At the LDA+U level, Mn substituting for Nb in tetragonal YNbO4 (I41/a) (1 in 10) shows a net spin moment of the cell of 2.003 μB and a largest spin moment on one atom of 1.856 μB. According to EAM (force field), TaPd (#129) (remark: doubtful: it relaxed to a cell whose proportions differ from the given one's by over 8%) has a volume of 17 Å³ per atom. According to DFT (PBEsol), the (100) surface of ErOs2Si2 (I4/mmm) (4.1 Å film) has a surface energy of 2.4 J/m². According to DFT (PBEsol), a (010) slab of Nb2VSe4 (#12) (film 5.2 angstroms in thickness) (remark: not the ground state) has a magnetic moment of 0.1 μB per atom. At the DFT (r2SCAN) level, Na2MgSnSe4 (I-4) shows a hole mass (harmonic mean over directions) of 0.650 m_e, a shear modulus (Hill average) of 7.30 GPa, a Young's modulus (Hill average) of 19.85 GPa, an elastic constant C11 of 50.77 GPa and an elastic constant C12 of 22.20 GPa. At the rVV10 level, an isolated sheet of IrNiSe4 (#12) (3L) shows a cleavage energy of 0.8 J/m². At the DFT (PBEsol) level, Ba3Ag4Sn2 (#12) shows a volume of 31 Å³ per atom. At the HISS level, the (001) surface of Cs2IrOCl5 (Cmcm) (17.3 Å film) shows a largest spin moment on one atom of 0.899 μB. At the MACE-MPA-0 (machine-learned potential) level, a neutral vacant magnesium site (Va_Mg) (6-fold site) in Ca3Mg7Zn2 (#12) (36-atom cell, chemical potentials of the pure elements) shows a formation energy of 1.0 eV. According to DFT (PBEsol), bromine on the sulfur site (Br_S) in Cu2CdSiS2Se2 (#5) (1 out of 8) has a computed widest gap near the Fermi level of 0.552 eV and a computed gap between filled and empty levels of 0.000 eV. At the hybrid DFT (HSE06) level, the (0001) surface of Ru2Co (P-3m1) (18.9 Å film) (remark: doubtful: it includes the strain energy of another functional's geometry) shows a surface energy of 2.5 J/m². At the DFT (r2SCAN) level, palladium on the copper site (Pd_Cu) in AgCuIn4 (#69) (1 out of 4) shows a density of states within about 0.4 eV of the Fermi level of 0.366 states/eV per atom. At the PBEsol+D3(BJ)+U level, CaMg6Gd (#187) shows a density of states within about 0.4 eV of the Fermi level of 0.671 states/eV per atom, a spin polarisation near the Fermi level of -0.20 % and a largest spin moment on one atom of 7.113 μB. At the DFT (r2SCAN) level, neutral interstitial oxygen (O_i) in Y3Zn (#123) (32-atom simulation cell) shows a density of states within about 0.4 eV of the Fermi level of 1.124 states/eV per atom. According to SevenNet-l3i5 (machine-learned potential), Sr2Zn6In (#164) has a volume of 22 Å³ per atom. At the hybrid DFT (HSE06) level, NbPt5Pd2 (#139) shows a density of states within about 0.4 eV of the Fermi level of 0.617 states/eV per atom. According to WC, Sr4Zn2As2BiSb (#8) has a volume of 30 Å³ per atom. According to DFT (r2SCAN), a (110) slab of NbMoGe4 (#12) (film 9.3 angstroms in thickness) has a surface energy of 1.7 J/m². At the DFT (PBEsol) level, a neutral vacant carbon site (Va_C) (site 2 of 4) in Si8C7Ge (#38) (32-atom simulation cell) shows a density of states within about 0.4 eV of the Fermi level of 0.102 states/eV per atom. According to r2SCAN+rVV10, iodine on the sulfur site (I_S) (site 2 of 4) in SnSSe (#6) (dopant: I, 25%) has a computed widest gap near the Fermi level of 0.365 eV and a computed gap between filled and empty levels of 0.000 eV. In the lab, SnSSe (alloy, P-3m1) shows a band gap of 1.59 eV (nanostructure, diffuse reflectance). According to HSE03, neutral interstitial carbon (C_i) in Cu7Zn (#225) (32-atom simulation cell) has a density of states within about 0.4 eV of the Fermi level of 0.228 states/eV per atom. According to hybrid DFT (HSE06), neutral scandium on the gallium site (Sc_Ga) (site 1 of 4) in ScGa4AlN6 (#156) (36-atom simulation cell) has a computed widest gap near the Fermi level of 3.808 eV and a computed gap between filled and empty levels of 3.808 eV. At the PBEsol+DMFT level, TaRuGe (#187) shows a largest lasting moment of a d shell in the paramagnet of 0.039 μB, a largest instantaneous moment of a d shell of 1.478 μB and a mass enhancement of the quasiparticles of 1.056. At the HISS level, NaO2Br (#14) shows a computed band gap of 4.6 eV.